compound, symmetry, system, functional, remark, result, experiment
tetragonal WSi2, I4/mmm, "neutral Si-on-W antisite, 27-atom cell", PBE, -, electronic density of states near the Fermi level (within about 0.4 eV) 0.231 states/eV per atom, -
Nb4CN2, "I-4m2, tetragonal", "(100) slab, thickness t = 10.9 Å", PBEsol, -, work function φ 3.5 eV, -
rutile iridium oxide, -, -, PBEsol, -, formation energy from the elements -0.9 eV/atom, formation enthalpy = -242 kJ/mol (tetragonal)
ordered W0.25Mo0.75N, "P-3m1, trigonal", "C-on-N substitution (next to 3 Mo and 3 W), 1 in every 16 substituted", LAK, doubtful: it includes the strain energy of another functional's geometry, ΔE_sub 0.1 eV, -
WSiC2, "R3m, rhombohedral", -, PBE, -, electronic density of states near the Fermi level (within about 0.4 eV) 0.405 states/eV per atom, -
Ti2Pt2GeSi, "R3m, rhombohedral", -, PET-OMat-S (machine-learned potential), -, formation energy from the elements -0.9 eV/atom, -
W2MoSi6, "C222, orthorhombic", "(001) slab, thickness t = 19.8 Å", AM05, -, work function φ 4.2 eV, -
Ga3Sb2As, "Imm2, orthorhombic", "neutral Sb interstitial, 30-atom supercell, referenced to the pure elements", r2SCAN, -, defect formation energy 3.4 eV, -
ferroelectric lithium niobate, -, "(11-20) slab, thickness t = 7.8 Å", WC, -, theoretical lowest direct bandgap 2.945 eV, bulk LiNbO3 (R3c): smallest direct gap = 4.12 eV (optical absorption)
ordered In0.75Ga0.25P, "Amm2, orthorhombic", "Ti-on-In substitution (site 2 of 2), 1 in every 12 substituted", HSE06, -, theoretical gap between the highest occupied and lowest unoccupied levels 1.207 eV; M_tot per cell 1 Bohr magnetons; max. atomic spin moment m_s 0.721 Bohr magnetons, -
Ba2FeNiF8, "Cm, monoclinic", -, PBEsol, -, crystallographic density D_x 5.135 g cm⁻³; average nearest-neighbor distance ⟨d_NN⟩ 2.104 Å; lattice parameter a 14.57 Å; unit-cell edge length b 4.197 Å; cell length c 5.725 Å; β (conventional cell) 90.55 degrees, -
ordered Sc0.5In0.5N, "R-3m, rhombohedral", "neutral N vacancy, biaxial ε_∥ = +1.6% in (0001) ({111} in cubic indices), 28 atoms/cell", PBEsol, -, average outward displacement of the defect's nearest neighbors 0.024 Å; maximum change in position of a host atom 0.135 Å, -
BaCa2Sb2, P-3m1, "(11-20) surface, 10.2 Å film", HSE06@PBE, -, E_vac − E_CBM 2.2 eV, -
La3Sc, "Imm2, orthorhombic", -, PET-OMAD-S (machine-learned potential), -, formation energy from the elements 0.0 eV/atom, -
SiGeCO6, "P2, monoclinic", -, PBE, -, volume per atom 13 A^3/atom, -
orthorhombic palladium monogermanide, -, "(001) slab, thickness t = 12.7 Å", PBE, -, E_surf 1.2 J/m2, -
orthorhombic TiNiSi, "Pnma, orthorhombic", "(100) slab, thickness t = 9.2 Å", PBE, -, work function φ 4.7 eV, -
δ-WN, P-6m2, "(11-20) surface, 4.3 Å film", PET-MAD-S 1.6 (machine-learned potential), -, E_surf 2.2 J/m2, -
CrTaTe4, "Pmn21, orthorhombic", "nanosheet, 1 monolayer", rev-vdW-DF2, -, average nearest-neighbor distance ⟨d_NN⟩ 2.711 Å; vertical distance between the top and bottom atoms 3.673 Å; lattice parameter a 3.688 Å; unit-cell edge length b 6.414 Å, -
TaNbAl6, C2/m, "Fe substituting for Al (next to 8 Al, 2 Nb and 2 Ta), 1 in 18", PBE, doubtful: it includes the strain energy of another functional's geometry, ΔE_sub 1.0 eV, -
La2CuO4, Cmce, "neutral Cu vacancy, 28-atom cell, from the pure elements", r2SCAN, doubtful: it includes the strain energy of another functional's geometry, defect formation energy 1.2 eV, -
WMoS3Se, "Cm, monoclinic", "nanosheet, thickness of 2 layers", r2SCAN+D3(BJ), -, reciprocal of the direction-averaged inverse hole effective mass 1.142 m₀, -
antiperovskite Sc3AlC, "Pm-3m, cubic", "Ga-on-Al substitution, 25% Ga doping", PBE, -, electronic density of states near the Fermi level (within about 0.4 eV) 0.334 states/eV per atom, -
Ta2W2CN3, P3m1, "P substituting for N (next to 6 W), 1 in 12", r2SCAN, -, electronic density of states near the Fermi level (within about 0.4 eV) 0.209 states/eV per atom, -